Computed values

Ag₂SeO₄ (Fddd, No. 70)
functional: r2SCAN+rVV10
average volume per atom: 13.9 A^3/atom
measured: volume = 14.60 Å³/atom (diffraction)

RbSc5Te8 (C2/m)
functional: r2SCAN+rVV10
magnetic moment per atom: 0.00 Bohr magnetons per atom

Ce2In3Ge3 (P1)
functional: r²SCAN
calculated band gap: 0.00 eV

barium zirconium oxide Ba₄Zr₃O₁₀ (I4/mmm, No. 139), (001) facet
functional: r²SCAN
ionisation energy: 4.07 eV